Calculated properties

With PBEsol, we obtain for Co2ZrSi2 (I4/mmm, tetragonal) (at 20 GPa) a near-Fermi-level density of states (DOS, window half-width ≈ 0.2 eV) of 0.430 states/eV per atom, a G_VRH of 148.1 GPa, an E_Hill of 378.3 GPa, an elastic modulus C11 of 433.4 GPa, an elastic modulus C12 of 211.3 GPa and an elastic modulus C13 of 198.4 GPa.
Calculations on NbPt2 (Immm, orthorhombic) with optB88-vdW yield a near-Fermi-level density of states (DOS, window half-width ≈ 0.2 eV) of 0.538 states/eV per atom and a mean Fermi speed of 6.339 10⁵ m/s.
Calculations on silver bismuth telluride (R-3m, rhombohedral) with LDA yield a near-Fermi-level density of states (DOS, window half-width ≈ 0.2 eV) of 0.215 states/eV per atom and a mean Fermi speed of 5.577 10⁵ m/s.
With PBE, we obtain for WMoIrPt (Pmm2, orthorhombic) (on the lattice of WMoIrCu) a near-Fermi-level density of states (DOS, window half-width ≈ 0.2 eV) of 0.503 states/eV per atom and a mean Fermi speed of 5.329 10⁵ m/s.
Calculations on Ru2IrNi (P3m1, trigonal) with PBE yield a near-Fermi-level density of states (DOS, window half-width ≈ 0.2 eV) of 0.988 states/eV per atom and a mean Fermi speed of 3.997 10⁵ m/s.
Calculations on CuIr (P-6m2, hexagonal) with SCAN yield a near-Fermi-level density of states (DOS, window half-width ≈ 0.2 eV) of 1.099 states/eV per atom.
Experiment gives V3Si (Pm-3n) a Young's modulus of 213 GPa (ultrasonic), a C11 of 287.3 GPa (A15, single crystal, 298 K), a C12 of 120.9 GPa (A15, single crystal, 298 K) and a C44 of 80.99 GPa (A15, single crystal, 298 K). With PBEsol, we obtain for A15 trivanadium silicide a near-Fermi-level density of states (DOS, window half-width ≈ 0.2 eV) of 1.520 states/eV per atom, a G_VRH of 35.09 GPa, an E_Hill of 99.67 GPa, an elastic modulus C11 of 231.3 GPa, an elastic modulus C12 of 197.1 GPa and an elastic modulus C44 of 56.52 GPa.
Calculations on AlB2-type VB2 (P6/mmm) with r2SCAN yield a near-Fermi-level density of states (DOS, window half-width ≈ 0.2 eV) of 0.379 states/eV per atom and a mean Fermi speed of 5.139 10⁵ m/s.
With PBEsol, we obtain for NbZr2TiN4 (P4/mmm, tetragonal) a near-Fermi-level density of states (DOS, window half-width ≈ 0.2 eV) of 0.400 states/eV per atom, a G_VRH of 167.1 GPa, an E_Hill of 420.3 GPa, an elastic modulus C11 of 601.8 GPa, an elastic modulus C12 of 135.0 GPa and an elastic modulus C13 of 132.2 GPa.
Calculations on HfVMoC2 (R3m, rhombohedral) (on the lattice of TiVMoC2) with r2SCAN yield a near-Fermi-level density of states (DOS, window half-width ≈ 0.2 eV) of 0.288 states/eV per atom, an isotropically averaged Drude plasma energy of 4.297 eV, an ab-plane unscreened plasma frequency of 4.308 eV, a Drude plasma energy ħω_p along the c axis of 4.276 eV, a direction-averaged resistivity scaling figure of merit (ρ0λ) of 15.32 10⁻¹⁶ Ω m² and a ρ0λ within the basal plane of 15.31 10⁻¹⁶ Ω m².
With optB86b-vdW, we obtain for tetragonal BaNi2As2 a near-Fermi-level density of states (DOS, window half-width ≈ 0.2 eV) of 0.758 states/eV per atom.
Calculations on antiperovskite ZnCNi3 with LDA yield a near-Fermi-level density of states (DOS, window half-width ≈ 0.2 eV) of 0.811 states/eV per atom.
Calculations on hexagonal rhenium diboride (+1% uniaxial strain along [0001]) with r2SCAN yield a near-Fermi-level density of states (DOS, window half-width ≈ 0.2 eV) of 0.205 states/eV per atom, a strain-induced change in total energy of 2.914 meV atom⁻¹ and a uniaxial stress σ (positive in tension) of 10.27 GPa.
Calculations on tantalum disilicide (P6_222, hexagonal) (on the lattice of CrSi2) with PBE yield a near-Fermi-level density of states (DOS, window half-width ≈ 0.2 eV) of 0.354 states/eV per atom.
With PBE, we obtain for AlNi (R-3m, rhombohedral) a near-Fermi-level density of states (DOS, window half-width ≈ 0.2 eV) of 0.393 states/eV per atom and a mean Fermi speed of 6.399 10⁵ m/s.
Calculations on α-tantalum hemicarbide (P-3m1, trigonal) with PBEsol yield a near-Fermi-level density of states (DOS, window half-width ≈ 0.2 eV) of 0.242 states/eV per atom, a mean Fermi speed of 4.075 10⁵ m/s, a G_VRH of 149.7 GPa, an E_Hill of 379.7 GPa, an elastic modulus C11 of 493.9 GPa and an elastic modulus C12 of 169.7 GPa.